When Zn2BeSe2Br2 (P-4m2) is calculated with r²SCAN, the mean electron effective mass is 0.26 electron masses.

We ran r2SCAN, over all directions on YCrS3 (Pnma) and found that its mean electron effective mass is 0.99 electron masses.

We ran HSE06 with spin-orbit coupling where it matters, over all directions on InAsSe3 (R3m) and found that its mean electron effective mass is 0.21 electron masses.

When TiSn5O12 (Pc) (carriers: electrons) is calculated with HSE06 with spin-orbit coupling where it matters, over all directions, the mean electron effective mass is 0.39 electron masses.

When K2HfSi3O9·H2O (P212121, orthorhombic) is calculated with r2SCAN, without spin-orbit coupling, over all directions, the mean electron effective mass is 0.53 electron masses.

When bismuth(III) sulfide (Bi2S3) (R-3m, rhombohedral) is calculated with HSE06 with spin-orbit coupling where it matters, the mean electron effective mass is 0.24 electron masses. Experimentally, Bi2S3 (Pnma) has an electron mass of 0.76 m_e (polycrystal, 3.4e+19 carriers per cm³, 295 K).

We ran HSE06 with spin-orbit coupling where it matters, over all directions on Ba2MgCd3As4 (P-4m2, tetragonal) (carriers: both) and found that its mean electron effective mass is 0.32 electron masses.

We ran HSE06 with spin-orbit coupling where it matters, over all directions on silicon phosphide (SiP) (P63/mmc, hexagonal) and found that its mean electron effective mass is 0.35 electron masses.

When MgCdZn2Te4 (I-42m) (carriers: both) is calculated with HSE06 with spin-orbit coupling where it matters, over all directions, the mean electron effective mass is 0.14 electron masses.

When ZnGe2Se (R3m, rhombohedral) is calculated with HSE06 with spin-orbit coupling where it matters, over all directions, the mean electron effective mass is 0.23 electron masses.

When LiSr6Al6SbO18 (R-3, rhombohedral) (carriers: electrons) is calculated with HSE06 with spin-orbit coupling where it matters, the mean electron effective mass is 0.48 electron masses.

When Sr8BiSb3Se2 (C2, monoclinic) (carriers: both) is calculated with HSE06 with spin-orbit coupling where it matters, the mean electron effective mass is 0.29 electron masses.

We ran HSE06 with spin-orbit coupling where it matters, over all directions on Sb2SeS2 (Pnma, orthorhombic) (carriers: electrons) and found that its mean electron effective mass is 0.45 electron masses.

When RbYTe2 (P63/mmc, hexagonal) is calculated with HSE06 with spin-orbit coupling where it matters, over all directions, the mean electron effective mass is 0.52 electron masses.

We ran r2SCAN, without spin-orbit coupling, over all directions on Na2HgGeS4 (Pmn21, orthorhombic) and found that its mean electron effective mass is 0.28 electron masses.

When NaBeP (P63/mmc, hexagonal) is calculated with HSE06 with spin-orbit coupling where it matters, over all directions, the mean electron effective mass is 0.56 electron masses.